{"compound": "In2O2Te", "space_group": "I4/mmm", "method": "PBEsol", "remark": "doubtful: the cell is unstable against strain in DFT", "C11 [GPa]": 132.3, "C12 [GPa]": 112.6, "C13 [GPa]": 41.90, "C33 [GPa]": 100.9, "C44 [GPa]": -28.11}
{"compound": "GaCuZn2Se4", "space_group": "Amm2", "method": "HSE06", "calculated lowest direct band-gap energy E_dir [eV]": 0.188}
{"compound": "NbTaSc", "space_group": "P3m1", "method": "HSE06", "calculated band gap Eg [eV]": 0.00}
{"compound": "AlB4N3P2", "space_group": "R3m", "method": "PET-MAD-S 1.6 (machine-learned potential)", "atomic volume [Å³/atom]": 9.1}
{"compound": "ZnSnSSe", "space_group": "P3m1", "system": "under biaxial strain of +3% in the (0001) plane", "method": "r2SCAN+rVV10", "electron effective mass m* [m_0]": 0.15}
{"compound": "BiSc8SbTe6", "space_group": "Fmm2", "system": "uniaxial [010] strain of +2%, laterally clamped", "method": "SevenNet-0 (machine-learned potential)", "E_strained − E_unstrained [meV atom⁻¹]": 3.535, "uniaxial normal stress (compression negative) [GPa]": 2.134}
{"compound": "AgTl2Sb", "space_group": "Amm2", "method": "r2SCAN", "D(E) averaged from about 0.2 eV below to about 0.2 eV above EF [states/eV per atom]": 0.300}
{"compound": "WNiSb2", "space_group": "P6_3/mmc", "method": "r2SCAN", "C33 [GPa]": 226.8, "C44 [GPa]": 112.2, "ν_VRH": 0.290, "speed of sound (longitudinal, polycrystalline) [km/s]": 4.597, "speed of sound (shear waves, polycrystal) [km/s]": 2.499, "ΘD (elastic) [K]": 312.5}
{"compound": "Cu2NiIr3", "space_group": "P4mm", "method": "PET-OMat-S (machine-learned potential)", "C44 [GPa]": 134.9, "ν_VRH": 0.296, "speed of sound (longitudinal, polycrystalline) [km/s]": 4.790, "speed of sound (shear waves, polycrystal) [km/s]": 2.580, "ΘD (elastic) [K]": 363.4}
{"compound": "NiCu6", "space_group": "C2/m", "system": "-1.5% uniaxial strain along [010]", "method": "HSE06", "D(E) averaged from about 0.2 eV below to about 0.2 eV above EF [states/eV per atom]": 0.289, "E_strained − E_unstrained [meV atom⁻¹]": 0.877, "uniaxial normal stress (compression negative) [GPa]": -1.772}
{"compound": "PbGaRh2Y", "space_group": "P4/nmm", "method": "r2SCAN", "remark": "without LO-TO splitting", "highest optical phonon frequency at Γ [cm^-1]": 221}
{"compound": "Sc3TiSn2N2", "space_group": "P3m1", "system": "+1.6% biaxial strain in the (0001) plane", "method": "mBEEF", "D(E) averaged from about 0.2 eV below to about 0.2 eV above EF [states/eV per atom]": 0.409}
{"compound": "CoCu2I4", "space_group": "Fmm2", "method": "r2SCAN", "a-axis length [angstrom]": 8.556, "length of lattice vector b [angstrom]": 8.559, "cell parameter along the c axis [angstrom]": 11.79, "ρ_calc [g/cm3]": 5.338, "average nearest-neighbor distance ⟨dNN⟩ [angstrom]": 2.594}
{"compound": "In4N2AsSb", "space_group": "P3m1", "method": "LAK", "enthalpy of formation [eV/atom]": 0.04}
{"compound": "Zn2CuSr2Sb3", "space_group": "P6_3/mmc", "system": "at 0.5 gigapascals", "method": "r2SCAN", "atomic volume [Å³/atom]": 26.6}
{"compound": "ordered Al0.25In0.75S", "space_group": "C2/m", "system": "Cm site ordering, fraction of unlike pairs = 50%", "method": "PBEsol", "electron effective mass m* [m_0]": 0.32}
{"compound": "CdPt2Cr", "space_group": "P4/mmm", "system": "at the lattice parameters of CrPt2Ag", "method": "HSE06", "calculated band gap Eg [eV]": 0.00}
{"compound": "B1 YN", "system": "under biaxial strain of +1.6% in the (110) plane", "method": "r2SCAN", "atomic volume [Å³/atom]": 15.0, "observed": "unstrained YN (Fm-3m): volume = 14.50 Å³/atom (diffraction)"}
{"compound": "Al3AuNi4", "space_group": "P4/mmm", "method": "PBEsol", "D(E) averaged from about 0.2 eV below to about 0.2 eV above EF [states/eV per atom]": 0.553}
{"compound": "WTa2S4Te2", "space_group": "P3m1", "method": "r2SCAN+D3(BJ)", "D(E) averaged from about 0.2 eV below to about 0.2 eV above EF [states/eV per atom]": 0.716}
{"compound": "Fe2B", "space_group": "I4/mcm", "system": "at 4.5 GPa", "method": "LDA", "D(E) averaged from about 0.2 eV below to about 0.2 eV above EF [states/eV per atom]": 0.902, "spin polarisation near the Fermi level [%]": -1.63, "maximum spin magnetic moment on a single atom [μ_B]": 1.500, "observed": "Fe2B (tetragonal CuAl2-type, I4/mcm) at ambient pressure: ordered moment = 1.9 μB (for Fe)"}
{"compound": "C8H7BrO2", "space_group": "P-1", "system": "at 4 gigapascals", "method": "r2SCAN+D3(BJ)", "a-axis length [angstrom]": 6.771, "length of lattice vector b [angstrom]": 7.004, "cell parameter along the c axis [angstrom]": 7.434, "ρ_calc [g/cm3]": 2.284, "average nearest-neighbor distance ⟨dNN⟩ [angstrom]": 1.183, "minimum first-shell distance around C [angstrom]": 1.077, "observed": "C8H7BrO2 (P-1): a = 7.11, b = 7.747, c = 7.835 Å (single crystal, 173 K, single-crystal X-ray diffraction, on the paper's own axes)"}
{"compound": "Ni9TiZrY", "space_group": "R3m", "system": "under biaxial strain of -1% in the (0001) plane", "method": "HSE06", "D(E) averaged from about 0.4 eV below to about 0.4 eV above EF [states/eV per atom]": 0.623, "E_strained − E_unstrained [meV atom⁻¹]": 2.591, "avg. in-plane stress (+ = tension) [GPa]": -3.358}
{"compound": "Sc3SiCP2N", "space_group": "Pm", "method": "r2SCAN", "enthalpy of formation [eV/atom]": -1.07}